Computed values

1. Ni2O7V2 (space group P2_1/c, no. 14): r2SCAN+rVV10 mass density 4.53 g/cm³, signed distance to the hull of all other phases (positive above) 1 meV/atom, cohesive energy of the solid 5.72 eV atom⁻¹
2. Ta3Fe4AlSb2 (space group Imm2), (051) surface, no spin: r2SCAN (remark: may be polar) specific surface energy 2.38 J/m^2
3. MnRbTe3Y (space group Cmcm, no. 63): r2SCAN+rVV10 modulus of elasticity in shear 13 GPa, tensile modulus 34 GPa
4. Li4Mo4N16Re3Ta3 (space group Amm2, no. 38): r2SCAN modulus of elasticity in shear 181 GPa, tensile modulus 440 GPa
5. Al2Te3 (space group Cc, no. 9): HSE06 volume 32.6 Å³ per atom
6. BeCoO4Rh (space group Pnma, no. 62): HSE06 volume 8.8 Å³ per atom
7. Be2GeSiN4 (space group Pc): r2SCAN mass density 4.12 g/cm³, signed distance to the hull of all other phases (positive above) 3 meV/atom, cohesive energy of the solid 5.47 eV atom⁻¹
8. La2O6Te (space group P2_12_12_1, no. 19): PBEsol E_form -2.58 eV atom⁻¹
9. Ir2Se3Te3 (space group Pmn2_1, no. 31): r2SCAN+rVV10 calculated Eg^dir 0.60 eV
10. AlIn2N3 (space group Imm2, no. 44): r2SCAN modulus of elasticity in shear 75 GPa, tensile modulus 194 GPa
11. Rh3InAl2 (space group P4/mmm), (001) surface: BEEF-vdW, on RPBE's structures ΔE_CO* (BEEF-vdW) -0.49 eV
12. Co2Pt9 (space group P-3m1, no. 164): r2SCAN Wulff-averaged surface energy 1.45 J/m^2, largest {hkl} Wulff area fraction 43 %, equilibrium crystal shape (ECS) flatness 1.7, elongation ratio of the Wulff shape 1, sphericity Ψ of the equilibrium particle shape 0.84, E_f of a 5 nm nanoparticle 0.141 eV atom⁻¹
13. CuGe6Te7 (space group R-3, no. 148), (0001) facet: r2SCAN+rVV10 work function 5.11 eV
14. AlNbPt (space group Cmcm, no. 63), (101) facet: r2SCAN specific surface energy 2.18 J/m^2
15. PtCu2 (space group P2/m): r2SCAN E_form -0.14 eV atom⁻¹
16. Cs2O10Sc2Ti3 (space group C2/c, no. 15), (100) facet: r2SCAN+U+rVV10 ionization potential (IP) 2.70 eV
17. Cs2Te2Zn (space group P4_2/mcm, no. 132): r2SCAN+rVV10 degree of cancellation of the positive thermal expansivity contribution by negative-γ phonon modes at T = 300 K (r2SCAN meta-GGA) 4 %, lowest principal thermal expansivity at 300 K from r²SCAN 15.4 ×10⁻⁶ K⁻¹, largest principal value of the r²SCAN thermal expansion tensor at 300 K 27.9 ×10⁻⁶ K⁻¹
18. Li2SrSiO4 (space group P3121): an estimate of Ce³⁺'s light (PBEsol ΔSCF and a learned potential's force constants) estimated Ce³⁺ Stokes shift 0.23 eV, estimated FWHM of each of the two Ce³⁺ emission bands at 300 K 206 meV
19. CaHfLaO6Sc (space group P2_1, no. 4), (100) facet: r2SCAN specific surface energy 1.33 J/m^2
20. O6PtTeZn (space group P312, no. 149): r2SCAN bulk modulus 150 GPa
21. O7PbV2 (space group R-3c, no. 167), element: O: r2SCAN+U energy to create one oxygen vacancy on a crystal facet 1.84 eV
22. RuSTe (space group Pbca, no. 61), (010) facet: r2SCAN+rVV10 specific surface energy 1.15 J/m^2
23. AgAu2Ga6Li3O12 (space group P-31m, no. 162): r2SCAN volume 10.4 Å³ per atom
24. CaMgNO3P (space group Pnma, no. 62): an estimate of Ce³⁺'s light (PBEsol ΔSCF and a learned potential's force constants) estimated Ce³⁺ Stokes shift 0.23 eV, estimated FWHM of each of the two Ce³⁺ emission bands at 300 K 204 meV